DFT results

Calculations on NbMo2ReS8 (P-6m2) (+0.8% biaxial strain in the (0001) plane) with PBE+D3(BJ) yield a magnetization M of 0.0 μB per atom. With GGA-PBEsol, we obtain for CuCo₂InO₄ (C2/m, No. 12) (+1% biaxial strain in the (001) plane) an a of 12.48 Å, a cell parameter along the b axis of 2.871 Å, a c of 4.842 Å, a volumetric mass density of 6.956 g/cc, an average nearest-neighbor distance ⟨d_NN⟩ of 1.949 Å and a shortest Cu–neighbor distance in the first coordination shell of 2.072 Å. With MACE-MPA-0 (machine-learned potential), we obtain for Cs₂LiInCl₆ (P4/mmm, No. 123) (+1.6% biaxial strain in the (001) plane) a volume per atom of 33 A^3/atom. Measurements on unstrained Cs2LiInCl6 (R-3m) find a volume of 28.02 Å³/atom (diffraction). Calculations on ordered GaP₀.₅As₀.₅ (P-4m2, No. 115) (+0.75% shear strain between [110] and [001]) with GGA-PBE yield an average nearest-neighbor distance ⟨d_NN⟩ of 2.425 Å, a shortest As–neighbor distance in the first coordination shell of 2.463 Å and a largest As–ligand distance in the first coordination shell of 2.470 Å. With GGA-PBEsol, we obtain for HFeS₂ (Cmcm, No. 63) (at 6 GPa) (remark: doubtful) a DOS within ~0.2 eV of E_F of 0.705 states/eV per atom. Calculations on Li4AgInSn2 (R-3m) with GGA-PBE yield an a of 4.723 Å, a c of 23.17 Å, a volumetric mass density of 5.431 g/cc and an average nearest-neighbor distance ⟨d_NN⟩ of 2.833 Å. With PBE+D3(BJ), we obtain for PbZnSeTe (R3m, No. 160) a calculated bandgap energy of 0.7 eV. Calculations on Pb₂SnHfO₆ (R3m, No. 160) with SevenNet-l3i5 (machine-learned potential) yield a Voigt–Reuss–Hill shear modulus of 63.88 GPa, an E_VRH of 162.5 GPa and a relative energy E_rel (reference: P4/mmm structure) of -21.38 meV atom⁻¹. With GFN1-xTB (tight binding), we obtain for InGaAlP₃ (P3m1, No. 156) (+1.5% shear strain between [0001] and [11-20]) an E_strained − E_unstrained of 0.468 meV atom⁻¹ and a shear stress σ_s of 0.431 GPa. Calculations on Ti₂NbVO₈ (C2/m, No. 12) with CHGNet 0.3.0 (machine-learned potential) yield a wavenumber of the lowest-lying optical phonon at the Brillouin zone centre (negative if imaginary) of -103.9 cm^-1. With GGA-PBEsol, we obtain for ordered Ba₀.₅Ca₀.₅AuSi (Pmm2, No. 25) (-1.5% uniaxial strain along [001]) a DOS within ~0.2 eV of E_F of 0.566 states/eV per atom and a σ (uniaxial, tension positive) of -1.454 GPa. With r2SCAN+rVV10, we obtain for CoNi₂ (P-3m1, No. 164) (+4.5% shear strain between [1-100] and [0001]) a calculated bandgap energy of 0.0 eV.